Calculated properties

1. Sc<sub>2</sub>BeP<sub>2</sub>S (P-6m2), at 3 GPa: DFT-PBE calculated band gap 0.2 eV
2. AlInSb<sub>2</sub> (P-4m2): PBE0 calculated band gap 2.0 eV
3. YAgCs<sub>2</sub>Cl<sub>6</sub> (Fm-3m), +2% biaxial strain in the (001) plane, other dimensions held: HSE06@PBE calculated band gap 5.3 eV
4. hexagonal LaCl3 (P63/m), +2.4% biaxial strain in the (0001) plane: HSE06@PBE calculated band gap 6.4 eV; vs experiment: unstrained LaCl3 (P63/m): band gap 7.0 eV
5. ZnCu<sub>3</sub>NiCo<sub>3</sub> (P-6m2), at 4 GPa: DFT-r2SCAN calculated band gap 0.0 eV
6. Lu2MnS4 (Fd-3m), +1.5% uniaxial strain along [110]: DFT-PBEsol (remark: doubtful) calculated band gap 0.8 eV
7. sodium orthostannate (Na<sub>4</sub>SnO<sub>4</sub>) (P-1), +2% uniaxial strain along [001], other dimensions held: PBE0@PBE calculated band gap 4.3 eV
8. WSSe (P-3m1), +2% uniaxial strain along [11-20], other dimensions held: GW (G0W0 from PBE) (remark: doubtful) calculated band gap 1.2 eV; vs experiment: WSSe (P3m1): optical gap 1.84 eV (film, 1 layer, photoluminescence band centre)
9. RuCoSi2 (P4/mmm), at 6 GPa: PW91 calculated band gap 0.0 eV
10. CdF2 (P42/mnm), at 2.5 GPa: HSE06@PBE calculated band gap 4.8 eV; vs experiment: CdF2 (Fm-3m) at ambient pressure: band gap 7.8 eV (an indirect gap, at an unstated temperature)
11. AlGaInSb<sub>3</sub> (P3m1), -1% uniaxial strain along [1-100]: MS2 (remark: doubtful: so small a gap may close between the k-points) calculated band gap 0.1 eV
12. GaInO<sub>3</sub> (R-3), -0.5% biaxial strain in the (0001) plane: BLYP calculated band gap 1.8 eV; vs experiment: unstrained GaInO3 (β-Ga2O3 type, C2/m): band gap 3.3 eV (approximate)
13. Zn<sub>3</sub>CdS<sub>2</sub>Se<sub>2</sub> (Cmm2), +2.4% biaxial strain in the (100) plane: DFT-PBE calculated band gap 0.9 eV
14. NaCl-type barium telluride, +2.4% uniaxial strain along [001]: PBEsol0 calculated band gap 2.8 eV
15. orthorhombic iron(II) disulfide: PBE0 calculated band gap 2.8 eV
16. α-cesium antimony chloride (P321): HSE06@PBE calculated band gap 2.9 eV; vs experiment: optical gap 2.96 eV (powder, diffuse reflectance)
17. SnGeHfSiO<sub>8</sub> (Imm2): DFT-PBEsol calculated band gap 1.9 eV
18. Ti<sub>8</sub>C<sub>5</sub> (R-3m), -2.4% biaxial strain in the (0001) plane: DFT-PBE calculated band gap 0.0 eV
19. wurtzite ZnTe (P63mc): HSE06@PBE calculated band gap 2.2 eV; vs experiment: ZnTe (P63mc): band gap 2.3 eV (nanostructure, micro-photoluminescence of single nanowires at room temperature)
20. cubic perovskite cesium magnesium fluoride: DFT-PBE calculated band gap 6.7 eV
21. iron(II) selenide (FeSe) (Fm-3m): HSEsol (remark: not the ground state) calculated band gap 0.0 eV
22. As4S3Se3 (Cm), -2.25% biaxial strain in the (100) plane: PBE0@PBE calculated band gap 1.6 eV; vs experiment: unstrained As4S3Se3 (amorphous): optical gap 2.0 eV
23. TaInO<sub>3</sub> (R32): HSEsol calculated band gap 0.2 eV
24. Nb<sub>2</sub>ZrCN<sub>2</sub> (I4/mmm): DFT-PBEsol calculated band gap 0.0 eV